First-principles data

compound; symmetry; case; theory; remark; result; experiment
RuTeCl; C2/m; -; HSE06; -; computed smallest direct gap 0.791 eV; -
Ni2PtAl5; Imm2; -; SevenNet-l3i5 (machine-learned potential); without LO-TO splitting; highest zone-center phonon frequency 394 cm-1; -
Nb5W2; R-3m; -; HSE06; -; volume 17 Å³/atom; -
CaBiSe2Br; C2/m; +1.5% biaxial strain in the (001) plane, other dimensions held; r²SCAN; -; mean electron effective mass 0.32 m_e; -
CdHg3Zn3Te7; R3m; -1.2% biaxial strain in the (0001) plane; r²SCAN; -; volume 32 Å³/atom; -
Hf2CrNi; P4/mmm; on the lattice of Hf2CrPt; r2SCAN+SOC; doubtful; net magnetic moment 0.4 μB/atom; -
AlSi4Mo5; P4/mmm; -; LDA; -; density of states within about 0.2 eV of the Fermi level 1.132 states/eV per atom; -
C16H11ClO; P1; +2.25% uniaxial strain along [010]; HISS; -; computed band gap 3.4 eV; -
Sn2H2Cl4; P2_1/c; at 0.5 GPa; DD-RSH-CAM; -; computed band gap 5.7 eV; -
InBi; P4/nmm; +4.5% biaxial strain in the (100) plane; MACE-MPA-0 (machine-learned potential); -; volume 33 Å³/atom; unstrained InBi (P4/nmm): volume = 29.88 Å³/atom (diffraction)
V4WIr5; P4/mmm; -; r²SCAN; -; density of states within about 0.2 eV of the Fermi level 0.932 states/eV per atom; -
BaSr2Ca3O6; C2; -; PBEsol; -; formation energy -2.7 eV/atom; -
ordered Hg0.25Zn0.75Se; I-42m; -; TASK; -; hole mass (harmonic mean over directions) 0.300 m_e; -
Ag2CaSiS4; Pmn2_1; +1.5% biaxial strain in the (001) plane; SevenNet-0 (machine-learned potential); -; "energy relative to the unstrained cell 1.736 meV/atom; mean in-plane stress, positive in tension 0.786 GPa"; -
ZnS; P6_3/mmc; -; HSE06; -; "onset of strong absorption (10 per μm) 4.195 eV; reflectance at 589 nm 14.34 %; refractive index at 589 nm 2.219; extinction coefficient at 589 nm 0.000; refractive index at 193 nm 2.577; extinction coefficient at 193 nm 1.382"; ZnS (phase not stated): refractive index = 2.356 (Ag-activated)
ordered InO3Br0.5Cl0.5; R3m; -; r²SCAN; -; mean electron effective mass 0.73 m_e; -
V2Ti2O7; Fd-3m; -; LDA; -; net magnetic moment 0.4 μB/atom; -
NbAu; P4/mmm; -; PBEsol; doubtful: two programs disagree under PBEsol; "density of states within about 0.2 eV of the Fermi level 0.859 states/eV per atom; mean Fermi velocity 5.336 10⁵ m/s"; -
Pb2ZnSnSe2S2; Pm; -; MS-B86bl; doubtful: so small a gap may close between the k-points; computed band gap 0.1 eV; -
C4H6N2O2Ge; Pmmn; -; DD-r2SCANH; -; computed smallest direct gap 9.094 eV; -
WMo2Se4Te2; P3m1; +3.6% uniaxial strain along [11-20], other dimensions held; r2SCAN+D3(BJ); -; mean electron effective mass 0.64 m_e; -
Ru6HfGe4; P-6m2; -; PBEsol; -; bulk modulus 230 GPa; -
ordered K2Na0.5Li0.5BP2; Cm; at 2 GPa; r2SCANh; -; computed band gap 2.7 eV; -
ordered Ba0.5Sr0.5Ga2; P2/m; -; PBEsol; doubtful: it relaxed to a cell whose proportions differ from the given one's by over 8%; density of states within about 0.2 eV of the Fermi level 0.500 states/eV per atom; -